1. Ni5Fe in P-3m1, -2.4% uniaxial strain along [0001]: EAM (force field) E_strained − E_unstrained 5.972 meV atom⁻¹, uniaxial normal stress (compression negative) -7.289 GPa
2. NbHfO4 in P-4m2, -2% biaxial strain in the (001) plane: DFT (PBE) (remark: doubtful: the average over energy may be far from the value at the Fermi level itself, and can even change the other way) DOS near EF (about ±0.2 eV) 0.683 states/eV per atom
3. Ba2TiSnO6 in P4/mmm, +2% biaxial strain in the (001) plane: DFT (r2SCAN) strain perpendicular to the (001) plane -1.257 %
4. Zn4InAs3 in P4/mmm: PET-OMAD-S (machine-learned potential) enthalpy of formation -0.1 eV per atom
5. NiFeB2 in Amm2, +2.4% uniaxial strain along [010]: DFT-LDA (remark: doubtful) total magnetic moment per atom 0.1 μB/atom
6. Co6MoZr in Pmm2: SevenNet-l3i5 (machine-learned potential) lowest zone-center optical phonon frequency (negative if imaginary) 60.52 1/cm
7. LuFeO3 in P63cm, -2.4% uniaxial strain along [0001], other dimensions held: CHGNet 0.3.0 (machine-learned potential) E_strained − E_unstrained 5.716 meV atom⁻¹, uniaxial normal stress (compression negative) -6.222 GPa
8. Hf2Ta3C5 in I4/mmm: DFT (r2SCAN) volume 12 A^3/atom
9. ordered GdGa0.5Al0.5O3 in R-3: PBEsol+U total magnetic moment per atom 1.4 μB/atom
10. Mg4H2O5 in P-3m1: PBE+D3(BJ) volume 9 A^3/atom
11. Hf4CN3 in Pm-3m, +1% biaxial strain in the (001) plane, other dimensions held: DFT-LDA calculated bandgap energy 0.0 eV
12. In5Al2GaSe8 in C2: PBE0 calculated bandgap energy 1.0 eV
13. Ta2ZrC3 in P21/m, +1% uniaxial strain along [001]: DFT (r2SCAN) largest Ta–ligand distance in the first coordination shell 2.265 Å, average strain perpendicular to the loading direction -0.241 %
14. Sn2ZrAu2Ca in R3m: SevenNet-l3i5 (machine-learned potential) enthalpy of formation -0.7 eV per atom
15. KLaSn2O6 in P4/mmm, +0.5% biaxial strain in the (001) plane: MACE-MPA-0 (machine-learned potential) volume 14 A^3/atom
16. 2H-WSe2, +1.6% uniaxial strain along [1-100], other dimensions held: B3PW91 calculated bandgap energy 1.8 eV [experiment: unstrained WSe2 (P63/mmc): band gap = 1.35 eV (295 K, optical absorption and photoresponse)]
17. AgZn2InS4 in I-42m: SevenNet-0 (machine-learned potential) enthalpy of formation -0.6 eV per atom
18. GaAlSb2 in Cm, +6.75% shear strain between [100] and [010]: vdW-DF-cx (remark: doubtful: the gap is so narrow that the bands may be inverted) effective mass of electrons 0.03 mₑ
19. ordered ScIn0.5Ga0.5O3 in Cm: MACE-MPA-0 (machine-learned potential) (remark: without LO-TO splitting) top zone-centre optical mode 664 1/cm
20. Pt2Si in P63/mmc, at 6 GPa: DFT-LDA DOS near EF (about ±0.2 eV) 0.389 states/eV per atom
21. CuGeSb2Te5 in P3m1: DFT (PBE) DOS near EF (about ±0.2 eV) 0.461 states/eV per atom
22. CaCs2H2Cl2 in P4/mmm: SevenNet-l3i5+D3(BJ) (machine-learned potential) lowest zone-center optical phonon frequency (negative if imaginary) 32.97 1/cm
23. 8H-ZnS, -0.75% uniaxial strain along [0001]: PBE+U calculated smallest direct gap 2.359 eV [experiment: unstrained ZnS (8H, P63mc): band gap = 3.83 eV]
24. NiFe5 in P-6m2: DFT (PBE) (remark: not the ground state; doubtful) density 8.915 g/cc, avg. NN distance rNN 2.422 Å, lattice parameter a 2.468 Å, lattice constant c 11.93 Å, mean bond length between the Fe site and its 12 nearest neighbours 2.451 Å